DFT results

r2SCAN+rVV10 gives orthorhombic Mn4NbTi3 (space group Fmmm) an electronic DOS in a window of about ±0.4 eV centered on the Fermi energy of 1.056 states/eV per atom. DFT (LDA) predicts that MgZrCoIn (space group F-43m) has a heat of formation of -0.19 eV/atom. DFT (PBEsol) gives cubic In2Sc6N (space group Fm-3m) (-1.5% biaxial strain in the (111) plane) an electronic DOS in a window of about ±0.2 eV centered on the Fermi energy of 0.858 states/eV per atom, an elastic strain energy of 5.577 meV per atom and a half-trace of the in-plane stress tensor (compression negative) of -3.066 GPa. DFT (r2SCAN) predicts that tetragonal Cu4Ti3 (space group I4/mmm) (-0.8% uniaxial strain along [001]) has a volume of 13.7 Å³ per atom. As measured, unstrained Cu4Ti3 (I4/mmm) has a volume of 13.86 Å³/atom (diffraction).